DFT results

crystal & symmetry & case & experimental value & theory & result \\
\hline
rhombohedral GaB₃SbAs₃ & R3m & Cm order with 50% unlike pairs & - & GGA-PBEsol & lattice constant a 7.242 Å; lattice constant c 8.894 Å; density 5.521 g/cm³; mean distance to the nearest neighbour 2.180 Å \\
brookite TiO₂ & Pbca & - & a = 5.138 Å (single crystal, 298 K, single-crystal X-ray diffraction, on the paper's own axes), density = 4.11 g/cm³ (brookite) & GGA-PBE & lattice constant a 5.177 Å; lattice constant b 9.264 Å; lattice constant c 5.506 Å; density 4.017 g/cm³; mean distance to the nearest neighbour 1.888 Å \\
trigonal GeBi₂In₂Te₇ & P3̄m1 & - & - & rev-vdW-DF2 & lattice constant a 4.341 Å; lattice constant c 23.48 Å; density 6.993 g/cm³; mean distance to the nearest neighbour 3.016 Å \\
Nb2CN & Imm2 & - & - & GGA-PBE & lattice constant a 3.002 Å; lattice constant b 5.726 Å; lattice constant c 5.201 Å; density 7.869 g/cm³; mean distance to the nearest neighbour 2.230 Å \\
GeO2 & C2/c & +1.6% biaxial strain in the (001) plane & unstrained GeO2 (tetragonal, P42/mnm): density = 6.24 g/cm³ & GGA-PBE & lattice constant a 9.389 Å; lattice constant b 5.146 Å; lattice constant c 9.223 Å; density 3.399 g/cm³; mean distance to the nearest neighbour 1.752 Å; shortest distance from Ge to its first shell of neighbours 1.736 Å \\
tetragonal WGeSi & I4mm & - & - & r²SCAN & lattice constant a 3.268 Å; lattice constant c 7.993 Å; density 11.07 g/cm³; mean distance to the nearest neighbour 2.620 Å; shortest distance from Ge to its first shell of neighbours 2.612 Å; longest distance from Ge to its first shell of neighbours 2.694 Å \\
orthorhombic BaCaNI & Pmm2 & at 4 GPa & - & GGA-PBEsol & lattice constant a 3.786 Å; lattice constant b 3.981 Å; lattice constant c 7.732 Å; density 4.536 g/cm³; mean distance to the nearest neighbour 2.500 Å; shortest distance from N to its first shell of neighbours 2.249 Å \\
trigonal WMoN₂ & P3m1 & +1% biaxial strain in the (0001) plane & - & LDA & lattice constant a 2.853 Å; lattice constant c 11.28 Å; density 12.86 g/cm³; mean distance to the nearest neighbour 2.145 Å; shortest distance from N to its first shell of neighbours 2.122 Å; longest distance from N to its first shell of neighbours 2.224 Å \\
monoclinic MnFe₂Nb₂O₈ & C2/c & - & - & PBE+U & lattice constant a 19.57 Å; lattice constant b 6.124 Å; lattice constant c 5.283 Å; β of the conventional cell 91.00 ° \\
monoclinic Ge₂STe & Cm & - & - & LDA & lattice constant a 7.057 Å; lattice constant b 3.957 Å; lattice constant c 6.757 Å; density 5.687 g/cm³; mean distance to the nearest neighbour 2.581 Å; β of the conventional cell 109.3 ° \\
hexagonal Ti₆ZnSn & P6̄m2 & -1% biaxial strain in the (11-20) plane & - & GGA-PBEsol & lattice constant a 5.689 Å; lattice constant c 4.624 Å; density 5.979 g/cm³; mean distance to the nearest neighbour 2.833 Å; shortest distance from Ti to its first shell of neighbours 2.831 Å; longest distance from Ti to its first shell of neighbours 2.929 Å \\
monoclinic Mg₂RuMnO₆ & P2₁/c & - & - & PBE+U & lattice constant a 5.040 Å; lattice constant b 5.239 Å; lattice constant c 9.194 Å; β of the conventional cell 121.9 ° \\
orthorhombic ScZr₃Si₄ & Imm2 & +3% biaxial strain in the (001) plane & - & GGA-PBE & lattice constant a 3.915 Å; lattice constant b 7.726 Å; lattice constant c 9.834 Å; density 4.811 g/cm³; mean distance to the nearest neighbour 2.620 Å; shortest distance from Sc to its first shell of neighbours 2.728 Å \\
monoclinic Hf₂Zr₃TiN₆ & Cm & - & - & GGA-PBEsol & lattice constant a 10.53 Å; lattice constant b 3.168 Å; lattice constant c 8.978 Å; density 9.352 g/cm³; mean distance to the nearest neighbour 2.210 Å; β of the conventional cell 115.3 ° \\
monoclinic Si₅GeN₈ & Pm & - & - & GGA-PBE & lattice constant a 7.721 Å; lattice constant b 2.956 Å; lattice constant c 7.745 Å; density 3.518 g/cm³; mean distance to the nearest neighbour 1.750 Å; β of the conventional cell 119.8 ° \\
trigonal Al₄Te₂SeS & P3m1 & +1.5% biaxial strain in the (0001) plane & - & PBE+D3(BJ) & lattice constant a 3.914 Å; lattice constant c 16.38 Å; density 3.625 g/cm³; mean distance to the nearest neighbour 2.530 Å; shortest distance from Se to its first shell of neighbours 2.508 Å; longest distance from Se to its first shell of neighbours 2.508 Å \\
tetragonal BaPbAl₄Te₈ & P422 & +3% biaxial strain in the (001) plane & - & GGA-PBE & lattice constant a 8.719 Å; lattice constant c 6.665 Å; density 4.829 g/cm³; mean distance to the nearest neighbour 2.794 Å; shortest distance from Al to its first shell of neighbours 2.649 Å; longest distance from Al to its first shell of neighbours 2.672 Å \\
monoclinic PtPdSe₄ & P2₁/c & +1% biaxial strain in the (001) plane & - & rev-vdW-DF2 & lattice constant a 5.846 Å; lattice constant b 5.983 Å; lattice constant c 7.597 Å; density 7.717 g/cm³; mean distance to the nearest neighbour 2.456 Å; shortest distance from Se to its first shell of neighbours 2.446 Å \\
ZrTi3Ge4Si4 & C2 & +1% uniaxial strain along [001] & - & r²SCAN & lattice constant a 8.528 Å; lattice constant b 4.980 Å; lattice constant c 8.845 Å; density 5.638 g/cm³; mean distance to the nearest neighbour 2.596 Å; shortest distance from Ti to its first shell of neighbours 2.607 Å \\
NbMo3As4 & Pm & - & - & GGA-PBEsol & lattice constant a 5.987 Å; lattice constant b 3.378 Å; lattice constant c 6.431 Å; density 8.688 g/cm³; mean distance to the nearest neighbour 2.529 Å; β of the conventional cell 90.20 ° \\
rhombohedral Rb₄PtPdF₁₂ & R3̄m & -1.6% biaxial strain in the (0001) plane & - & GGA-PBE & lattice constant a 6.140 Å; lattice constant c 31.01 Å; density 4.287 g/cm³; mean distance to the nearest neighbour 2.208 Å; shortest distance from F to its first shell of neighbours 1.949 Å; longest distance from F to its first shell of neighbours 1.968 Å \\
monoclinic I₂O₅ & P2₁/c & +3% biaxial strain in the (010) plane & I2O5 (P21/c): a = 11.036, b = 5.063, c = 8.135 Å (diffraction, on the paper's own axes); unstrained I2O5 (P21/c): density = 4.98 g/cm³ (298 K) & r²SCAN & lattice constant a 11.37 Å; lattice constant b 4.971 Å; lattice constant c 8.482 Å; density 4.844 g/cm³; mean distance to the nearest neighbour 1.814 Å; shortest distance from O to its first shell of neighbours 1.774 Å \\
tetragonal NaLiI₆O₁₆ & P4̄ & at 2.5 GPa & - & GGA-PBE & lattice constant a 7.834 Å; lattice constant c 5.807 Å; density 4.881 g/cm³; mean distance to the nearest neighbour 1.895 Å; shortest distance from Na to its first shell of neighbours 2.297 Å; longest distance from Na to its first shell of neighbours 2.297 Å \\
monoclinic Ge₂Bi₂Te₅ & Cm & - & Ge2Bi2Te5 (trigonal, P-3m1): density = 7.28 g/cm³ (87 K, from X-ray cell) & GGA-PBE & lattice constant a 13.86 Å; lattice constant b 6.198 Å; lattice constant c 9.786 Å; density 6.556 g/cm³; mean distance to the nearest neighbour 2.883 Å; β of the conventional cell 133.6 ° \\